1. lakargiite (ZrCaO3), at 8 GPa: DFT-PBEsol average volume per atom 12.2 Å³/atom; vs experiment: ZrCaO3 (Pnma) at ambient pressure: volume 12.87 Å³/atom (diffraction)
2. GeBi2Sb2Te7 [P3m1]: rev-vdW-DF2 average volume per atom 32.5 Å³/atom
3. Ti4Ge3O [Cmmm]: MACE-MPA-0 (machine-learned potential) (remark: doubtful: it relaxed to a cell whose proportions differ from the given one's by over 8%) average volume per atom 15.5 Å³/atom
4. ZrS3 [P21/m], +6.75% shear strain between [001] and [010]: DD-RSH-CAM calculated E_g 2.12 eV; vs experiment: unstrained ZrS3 (P21/m): band gap 2.0 eV (roughly, at an unstated temperature)
5. AuBe5-type Ni5U, +4.5% biaxial strain in the (111) plane, other dimensions held: PET-OMat-S (machine-learned potential) frequency of the lowest Γ-point optical mode (negative values denote imaginary frequencies) 59.42 cm^-1
6. NiOsSc2 [P4/mmm]: HSEsol (remark: doubtful) DOS within ~0.2 eV of E_F 0.278 states/eV per atom
7. LiMnI4 [P2/m]: DFT-HSE06 magnetic moment per atom 0.67 μB per atom
8. InLiKAs [R3m]: DFT-HSE06 calculated minimum direct band gap 1.190 eV
9. AlIn5P4Sb2 [P3m1]: DFT-r2SCAN elastic tensor component C44 25.19 GPa, ν_H 0.290, empirically estimated Vickers hardness 4.370 GPa, polycrystalline P-wave velocity 4.501 km/s, polycrystalline shear wave velocity 2.448 km/s, elastic Debye temperature θ_D 268.6 K
10. Pd13Ti3 [P-6m2]: DFT-r2SCAN (remark: doubtful: it includes the strain energy of another functional's geometry) formation energy per atom -0.51 eV per atom
11. Pd2CoTi3Ge3 [Amm2], +1% biaxial strain in the (001) plane, other dimensions held: DFT-PBEsol DOS within ~0.2 eV of E_F 0.829 states/eV per atom, strain energy per atom 2.722 meV atom⁻¹, mean biaxial stress (tension positive) 3.689 GPa
12. Sr2AuSn [Amm2]: DFT-r2SCAN polycrystalline shear wave velocity 1.595 km/s, elastic Debye temperature θ_D 166.0 K
13. ZnCdCs2F6 [Fm-3m]: DFT-r2SCAN electron effective mass 0.43 m_e
14. PdNiInBi [P4mm]: PBEsol+DMFT largest long-lived d-shell local moment in the paramagnetic state 0.066 μB, largest instantaneous d-electron local moment 0.962 μB, mass enhancement m*/m 1.215
15. Sn2Pb3Se5 [I4/mmm], -0.5% biaxial strain in the (001) plane: vdW-DF2 average volume per atom 32.0 Å³/atom
16. fluorite-type PbO2: rSCAN (remark: doubtful: it includes the strain energy of another functional's geometry) formation energy per atom -0.89 eV per atom; vs experiment: PbO2 (plattnerite, P42/mnm): formation enthalpy -0.9584 eV/atom (298.15 K)